Calculated properties

formula; symmetry; theory; volume [Å3/atom]; measured
3R-copper indium oxide; -; DFT (r2SCAN); 13.7; volume = 13.60 Å³/atom (diffraction)
AlBNAs; #25; DFT (PBEsol); 12.2; -
Ge5S3Te2; #166; vdW-DF-cx; 22.7; -
BiNaO2; #15; PBE+D3(BJ); 15.1; volume = 15.60 Å³/atom (diffraction)